When ZnAlSbTe in Pmn21 is calculated with r2SCAN+rVV10, the K0 is 54 GPa.
We ran r2SCAN+rVV10 on CdHg4Se5 in I-4m2 and found that its K0 is 52 GPa.
When CoPtAsO6 in P312 is calculated with r2SCAN+U, the K0 is 253 GPa.
We ran r²SCAN on Ag7Au2 in P-31m and found that its K0 is 114 GPa.
When Zn2AgNd in Pnma is calculated with r²SCAN, the K0 is 74 GPa.
When In2AuY in I4/mmm is calculated with r²SCAN, the K0 is 73 GPa.
We ran r2SCAN+rVV10 on Ca3WO6 in R-3 and found that its K0 is 122 GPa.
When CoVAs in Pnma is calculated with GGA-PBEsol, the K0 is 208 GPa.
We ran r2SCAN+rVV10 on C40 VSi2 in P6422 and found that its K0 is 191 GPa. As measured, it has a bulk modulus of 167.2 GPa (single crystal, Hill average of measured single-crystal elastic constants).
We ran r2SCAN+rVV10 on zincospiroffite (Zn2Te3O8) and found that its K0 is 55 GPa.
When infinite-layer SrCuO2 in P4/mmm is calculated with r2SCAN+U, the K0 is 123 GPa.
When Ta7BaO9 in P4/mmm is calculated with r²SCAN, the K0 is 235 GPa.